{"formula": "Fe₂Ni₉Pb", "sg": "P4/mmm, No. 123", "xc": "r2SCAN", "V/N [Å³/atom]": 11.7}
{"formula": "NbCo₇", "sg": "Fm3̄m, No. 225", "xc": "OFR2", "DOS within ~0.2 eV of E_F [states/eV per atom]": 0.956, "spin polarization near the Fermi level [%]": -66.56, "maximum atom-resolved spin moment [Bohr magnetons]": 1.962}
{"formula": "V8Cr", "sg": "I4/mmm", "xc": "HSE06", "formation enthalpy [eV atom⁻¹]": 0.09}
{"formula": "Ca₂CoNi₃", "sg": "C2/m, No. 12", "case": "+1.2% [010] uniaxial strain", "xc": "PBEsol", "DOS within ~0.4 eV of E_F [states/eV per atom]": 1.048, "maximum atom-resolved spin moment [Bohr magnetons]": 1.007, "E_strain [meV per atom]": 0.799, "uniaxial stress (tension positive) [GPa]": 1.468}
{"formula": "Nb₉AsO₂₅", "sg": "P4/n, No. 85", "case": "+1.5% [110] uniaxial strain", "xc": "r2SCAN", "V/N [Å³/atom]": 13.6}
{"formula": "ZnAl2SiN4", "sg": "I-42m", "case": "on the lattice of ZnAl2GeN4", "xc": "optPBE-vdW", "B_0 [GPa]": 154}
{"formula": "Cu₃ClI₂", "sg": "Imm2, No. 44", "xc": "evGW@r2SCAN", "theoretical E_g^dir [eV]": 2.568}
{"formula": "Ga3B2SbN3As3", "sg": "P31m", "xc": "PBEsol", "V/N [Å³/atom]": 14.7}
{"formula": "MnCo₂In", "sg": "Fm3̄m, No. 225", "xc": "HSE06", "remark": "doubtful", "B_0 [GPa]": 88}
{"formula": "YCrGa₅", "sg": "P4/mmm, No. 123", "case": "FM state", "xc": "PBEsol", "a-axis length [Å]": 4.224, "cell parameter along the c axis [Å]": 6.922, "crystallographic density D_x [g/cm^3]": 6.582, "average nearest-neighbor distance [Å]": 2.645}
{"formula": "Co₃PtNi₂", "sg": "P3m1, No. 156", "xc": "r2SCAN", "total magnetic moment per atom [μ_B/atom]": 1.23}
{"formula": "Ba₂MgMoO₆", "sg": "Fm3̄m, No. 225", "xc": "HSE06", "theoretical energy band gap [eV]": 3.57, "experiment": "band gap = 2.7 eV (powder, diffuse reflectance)"}
{"formula": "ordered In₀.₈Ga₀.₂As", "sg": "I4̄, No. 82", "xc": "PET-OMat-S (machine-learned potential)", "remark": "without LO-TO splitting", "ω_max(Γ) [cm^-1]": 225, "experiment": "In0.8Ga0.2As (alloy, F-43m): highest zone-centre phonon = 250 cm⁻¹ (far-infrared reflectivity)"}
{"formula": "C₂₃H₁₁F₅Te₂S₂", "sg": "P1̄, No. 2", "xc": "rVV10", "B_0 [GPa]": 13}
{"formula": "Ba₄BiTe₂I", "sg": "I4/mmm, No. 139", "xc": "evGW@r2SCAN", "theoretical energy band gap [eV]": 1.61}
{"formula": "ditantalum boride", "sg": "I4/mcm, No. 140", "case": "biaxially strained by +4.5% in the (001) plane", "xc": "HSE06", "theoretical energy band gap [eV]": 0.00, "experiment": "unstrained Ta2B (C16 (Al2Cu type), I4/mcm): band gap = 0 eV (a metal, no gap)"}
{"formula": "Rb₂CaSe₂O₈", "sg": "R3̄m, No. 166", "xc": "PBEsol", "effective mass of electrons [m_0]": 0.50}
{"formula": "GaAl4PAs4", "sg": "R3m", "case": "+3.38% shear strain between [1-100] and [11-20]", "xc": "r2SCAN", "theoretical energy band gap [eV]": 1.40}
{"formula": "high-temperature V3O5", "sg": "C2/c", "case": "at 7.5 GPa", "xc": "PBEsol", "total magnetic moment per atom [μ_B/atom]": 0.57}
{"formula": "Ca₂Zn₄AlSn₃", "sg": "C222, No. 21", "xc": "PBEsol", "formation enthalpy [eV atom⁻¹]": -0.30}
{"formula": "Ba₂Mg₅Si₃", "sg": "P4mm, No. 99", "xc": "PBEsol", "DOS within ~0.2 eV of E_F [states/eV per atom]": 0.338}
{"formula": "ordered Pb₂ZnSe₁.₅Te₁.₅", "sg": "C2/m, No. 12", "case": "pressure: 1.5 GPa", "xc": "r2SCAN", "a-axis length [Å]": 18.54, "b-axis lattice constant [Å]": 4.242, "cell parameter along the c axis [Å]": 8.846, "crystallographic density D_x [g/cm^3]": 7.710, "average nearest-neighbor distance [Å]": 2.868, "minimum first-shell distance around Pb [Å]": 2.977}
{"formula": "ordered Hg₀.₄Cd₀.₆Se₀.₆Te₀.₄", "sg": "Cm, No. 8", "xc": "Stillinger-Weber (force field)", "B_0 [GPa]": 48}
{"formula": "CaRuIn", "sg": "Pnma, No. 62", "xc": "PBEsol", "formation enthalpy [eV atom⁻¹]": -0.02}
{"formula": "MnFeHfGa2", "sg": "I-4m2", "xc": "PET-OMat-S (machine-learned potential)", "V/N [Å³/atom]": 15.4}
{"formula": "NbCrMo2C2N2", "sg": "P-3m1", "xc": "PET-OMat-S (machine-learned potential)", "V/N [Å³/atom]": 10.0}
{"formula": "L12 ZrPt₃", "sg": "Pm3̄m, No. 221", "xc": "PBEsol", "remark": "doubtful", "mean Fermi velocity ⟨v_F⟩ [10⁵ m/s]": 3.804}
{"formula": "Mn3Ni5", "sg": "Cmmm", "case": "+1% uniaxial strain along [010]", "xc": "MEAM (force field)", "remark": "doubtful: it relaxed to a cell whose proportions differ from the given one's by over 8%", "E_strain [meV per atom]": 0.422, "uniaxial stress (tension positive) [GPa]": 1.212}
{"formula": "β-plumbous oxide", "xc": "HSE06+BSE", "reflectivity at 589 nm [%]": 24.65, "refractive index at 589 nm": 2.972, "experiment": "refractive index = 2.51 (massicot, at 589 nm)"}
{"formula": "SiNH6F", "sg": "R3m", "case": "at 2 GPa", "xc": "HSE06+D3", "theoretical E_g^dir [eV]": 6.570, "median ħω of optical transitions [eV]": 12.08}
{"formula": "V3TaS2Se4Te2", "sg": "P3m1", "case": "on the lattice of W3TaS2Se4Te2", "xc": "r2SCAN+D3(BJ)", "DOS within ~0.4 eV of E_F [states/eV per atom]": 0.375, "spin polarization near the Fermi level [%]": -8.30, "maximum atom-resolved spin moment [Bohr magnetons]": 1.174}
{"formula": "Fr₂NiH₄", "sg": "I4/mmm, No. 139", "case": "pressure: 3 GPa", "xc": "PBEsol", "V/N [Å³/atom]": 19.5}